Simulation summary

- orthorhombic K2ZnS2 [Ibam, no. 72]: HSE theoretical direct gap Eg^dir 3.81 eV; vs lab value: band gap = 3.9 eV (powder, diffuse reflectance)
- Al2BiAs [I-42d]: r2SCAN+rVV10 D_calc 5.23 g/cm3, energy relative to competing phases 44 meV atom⁻¹, cohesive energy (E_coh) 3.53 eV per atom
- tetragonal Nb5Ga3 (321) surface [I4/mcm, no. 140]: r²SCAN vacuum work function 4.13 eV
- LiAlTiO4 [Imma], (103) surface: r²SCAN (remark: may be polar) E_surf 1.47 J m-2
- Cs2CdSnTe4 [I-42m]: r2SCAN+rVV10 D_calc 5.36 g/cm3, energy relative to competing phases -25 meV atom⁻¹, cohesive energy (E_coh) 2.85 eV per atom
- rhombohedral Bi2MgMnO6 [R3, no. 146]: r²SCAN net magnetic moment μ 0.00 μB per atom
- Cs2UF7 [P21/c], (100) surface: the study of adsorption in HSE06 (starting from r2SCAN+rVV10's structures) E_ads of CO (HSE06) -0.04 eV
- orthorhombic Sc2Mg5In [Amm2, no. 38]: r²SCAN heat of formation -0.16 eV per atom